DFT results

- ordered NaMnP0.25As0.75 (P4mm), (100) biaxial strain, ε = +1.6%: DFT (PBEsol) volume 19.0 Å^3/atom
- HfGeSi2O8 (Pmmm): DFT (PBEsol) volume 9.5 Å^3/atom
- In2Al2V2O9 (Pbam): PBE+U volume 12.1 Å^3/atom
- Ga2NSb (P3m1): DFT (PBEsol) volume 18.0 Å^3/atom
- ordered GaAs0.6Sb0.4 (Cm), (001) biaxial strain, ε = -1.2%: MACE-MPA-0 (machine-learned potential) volume 25.7 Å^3/atom
- RbAgGeF6 (P3m1): DFT (PBE) volume 17.1 Å^3/atom
- Li4ReO4 (I4/m): DFT (PBEsol) volume 9.7 Å^3/atom
- rocksalt YP: DFT (r2SCAN) volume 22.9 Å^3/atom; vs experimental value: volume 22.69 Å³/atom (diffraction)
- Ga2TeSe (P-3m1), +1.5% uniaxial strain along [1-100]: r2SCAN+rVV10 volume 27.7 Å^3/atom
- ZnV2O6 (C2/m): CHGNet 0.3.0 (machine-learned potential) volume 13.6 Å^3/atom; vs experimental value: ZnV2O6 (C2): volume 11.07 Å³/atom (diffraction)
- Co3NiSi8 (Pmmm): PET-OMAD-S (machine-learned potential) volume 12.6 Å^3/atom
- D019 Ti3Sn (P63/mmc), at 3 GPa: PET-OMAD-S (machine-learned potential) volume 16.9 Å^3/atom